vacancy-compensated Sr-doped Pca2₁ Hf₀.₅Zr₀.₅O₂, Sr on 3.12% of cation sites and vacancies on 1.56% of O sites ((001) film, εxx = εyy = 0%, single SQS cell (Zr₁₆Hf₁₅SrO₆₃)) was studied in r2SCAN (remark: not checked against measurements), where its cell parameter a equals 5.278 Å, its b-axis lattice parameter equals 5.057 Å and its lattice parameter c equals 5.102 Å.
the anatase modification of TiO₂ ((100) thin film, 0% in-plane biaxial strain, I41/amd, in the ideal anatase cell setting) was studied in LDA (remark: not checked against measurements), where its lattice parameter along the a axis equals 3.742 Å, its unit cell parameter b equals 3.742 Å, its c equals 9.461 Å and its formula unit volume Vfu equals 33.13 Å³.
Within PBEsol, perovskite SrHfO3 ((001) film at +1% biaxial strain, space group Pnma, pseudocubic axes a ≤ b) (remark: not checked against measurements) is found to have a lattice parameter along the a axis of 4.112 Å, a unit cell parameter b of 4.112 Å, a c of 4.042 Å, a formula unit volume Vfu of 68.36 Å³ and a mean angle subtended at a shared anion by adjacent octahedral cations of 157.0 degrees.
GaCu₂Sr in R3̄m was studied in PBEsol, where its unit-cell edge length a equals 4.2143 Å and its c equals 15.8066 Å. When it is measured, a = 4.271, c = 15.925 Å (diffraction).
Within LDA, layered hexagonal ZnO co-doped with 4.17 cat% Na and 4.17 cat% Sc, held flat (zero pressure, one Zn₄₄Na₂Sc₂O₄₈ SQS) (remark: not checked against measurements) is found to have a cell parameter a of 3.396 Å and a lattice parameter c of 4.411 Å.
Hf-substituted wurtzite AlN (cation-site fraction 6.25%) with compensating cation vacancies (cation-site fraction 2.08%) (zero pressure, one Al₄₄Hf₃N₄₈ SQS) was studied in PBEsol (remark: not checked against measurements), where its cell parameter a equals 3.147 Å and its lattice parameter c equals 5.002 Å.
Within RPBE, tetragonal LaC₂ in I4/mmm is found to have a unit-cell edge length a of 3.993 Å and a c of 6.607 Å. In the lab, it shows a = 3.93, c = 6.56 Å (C11).
wurtzite GaN with Fe on 25% of the cation sites (stress-free, one quasi-random Ga36Fe12N48 cell) was studied in PBEsol (remark: not checked against measurements; the atoms moved further after the cell was relaxed, which leaves some stress; an electronic state is unsure), where its cell parameter a equals 3.178 Å and its lattice parameter c equals 5.183 Å.
Within r2SCAN+rVV10, wurtzite-structure GaN containing 8.33 at.% magnesium and 8.33 at.% zirconium relative to total cations ((0001) film, εxx = εyy = +2%, single SQS cell (Ga₄₀Mg₄Zr₄N₄₈)) (remark: not checked against measurements) is found to have a cell parameter a of 3.297 Å and a lattice parameter c of 5.123 Å.
Within r2SCAN, Ga₀.₇₅Sc₀.₂₅N in the flat-layer P6_3/mmc-type hexagonal structure (planarity imposed), 4.17% of cation sites occupied by Y (zero pressure, one Ga₃₄Sc₁₂Y₂N₄₈ SQS) (remark: not checked against measurements) is found to have a cell parameter a of 3.447 Å and a lattice parameter c of 4.613 Å.
Ge-substituted wurtzite Al₀.₇₅Sc₀.₂₅N (cation-site fraction 6.25%) with compensating cation vacancies (cation-site fraction 2.08%) (zero pressure, one Al₃₂Sc₁₂Ge₃N₄₈ SQS) was studied in PBEsol (remark: not checked against measurements), where its cell parameter a equals 3.230 Å and its lattice parameter c equals 5.010 Å.
Within PBEsol, erbium-doped zinc blende AlN, 25 at.% on the cation sublattice (zero pressure, one Al₃₆Er₁₂N₄₈ SQS) (remark: not checked against measurements) is found to have a cell parameter a of 4.573 Å.